We ran SevenNet-0 (machine-learned potential) on B2 ruthenium aluminide in Pm-3m ((001)-plane biaxial strain: +1.6%) (remark: without LO-TO splitting) and found that its ω$_{max}$(Γ) is 174 cm⁻¹.
When IrNiRu$_2$ in P3m1 is calculated with DFT-r2SCAN (remark: without LO-TO splitting), the ω$_{max}$(Γ) is 268 cm⁻¹.
In the lab, CaSe (Fm-3m) shows a highest zone-centre phonon of 168 cm⁻¹ (single crystal, infrared reflection). We ran DFT (LDA) on rock-salt CaSe in Fm-3m (remark: without LO-TO splitting) and found that its ω$_{max}$(Γ) is 192 cm⁻¹.
We ran PET-OMAD-S (machine-learned potential) on NRuV in P4/nmm (remark: without LO-TO splitting) and found that its ω$_{max}$(Γ) is 598 cm⁻¹.